DFT results

- PbB2SnO6 (space group No. 148): HSE06@PBE computed bandgap 4.88 eV
- TaWN2 (space group No. 187), lattice parameters set to TaNbN2 values: DFT-LDA computed bandgap 0.00 eV
- Ti4Co5Ni (space group No. 123): r2SCAN meta-GGA (remark: doubtful) mean atomic volume 12.9 Å³/atom
- rock-salt TiN (space group Fm-3m): DFT (PBEsol) B0 302 GPa; vs expt.: bulk modulus = 282 GPa (powder, radial X-ray diffraction in a diamond-anvil cell at 54.7 degrees)
- rock-salt YBi (space group No. 225): DFT (PBEsol) elastic stiffness constant C44 19.62 GPa, Poisson's ratio from the Hill-averaged bulk and shear moduli 0.270, vL (polycrystal) 3.557 km/s, S-wave velocity of the polycrystalline material 1.998 km/s, θD^el 212.2 K
- ZrP2S6 (space group No. 43): GLLB-SC mh* (harmonic average over directions) 1.748 m_0
- Al8P7As (space group No. 160), -1.5% (0001) biaxial strain: PET-OMAD-S (machine-learned potential) strain energy per atom 5.113 meV per atom, mean in-plane stress (negative in compression) -2.687 GPa
- SnO, nanosheet, uniaxially strained in-plane by +4%, normal to a shortest lattice vector, remaining dimensions unchanged: WC mh* (harmonic average over directions) 1.008 m_0, strain energy per atom 0.467 meV per atom, 2D uniaxial stress σ (positive in tension) 0.193 N/m
- HfMn6Ge6 (space group P6/mmm): r2SCAN meta-GGA DOS near EF (about ±0.4 eV) 0.338 states/eV per atom, spin polarization near EF 5.65 %, highest spin magnetic moment among all atomic sites 2.356 μ_B
- BaPbO3 (space group No. 74), uniaxial [100] strain of -0.5%: r2SCAN meta-GGA mean atomic volume 15.8 Å³/atom; vs expt.: unstrained BaPbO3 (Imma): volume = 15.44 Å³/atom (diffraction)
- MgCdZnTe3 (space group No. 156): DFT (PBEsol) effective mass of electrons 0.10 m_0
- wurtzite InN: PBE+D3 minimum optical phonon frequency ω_min at the Γ point (imaginary modes negative) 79.41 cm⁻¹
- Sn2Si (space group No. 156): r2SCAN meta-GGA minimum optical phonon frequency ω_min at the Γ point (imaginary modes negative) 38.62 cm⁻¹
- wurtzite BeO (space group No. 186), ε = +3% along [0001], all other strain components zero: DFT (PBE) computed lowest direct band-gap energy E_dir 7.291 eV; vs expt.: unstrained BeO (P63mc): band gap = 10.5 eV (300 K, average over anisotropy)
- HfSnO4 (space group No. 8): HSE06@PBE computed bandgap 4.36 eV
- In2SeS (space group No. 187), +2% (0001) biaxial strain: rev-vdW-DF2 strain energy per atom 5.345 meV per atom, mean in-plane stress (negative in compression) 1.466 GPa